Simulation summary

r2SCAN+SOC run on GdAuSn (P63mc, hexagonal) finished: density of states within about 0.2 eV of the Fermi level = 0.160 states/eV per atom, largest spin moment on one atom = 6.803 μB, largest orbital moment on one atom, in size = 0.003 μB
HISS run on AgAl (Fd-3m), (001) surface, 6.0 Å film finished: work function = 4.34 eV
GGA-PBEsol run on ScPtSn, film, in (10-10) orientation,, ≈8 Å thick, Pt → Cu substitution at the outermost Pt sites finished: mean distance to the nearest neighbour = 2.668 Å, height between the outermost atoms = 6.679 Å, distance from a replaced site to the nearest atom of the rest of the film = 2.534 Å
PBEsol+D3 run on chalcopyrite CuBS2 finished: computed widest gap near the Fermi level = 1.819 eV, computed gap between filled and empty levels = 1.819 eV [measured: band gap 3.61 eV (powder, UV-Vis diffuse reflectance)]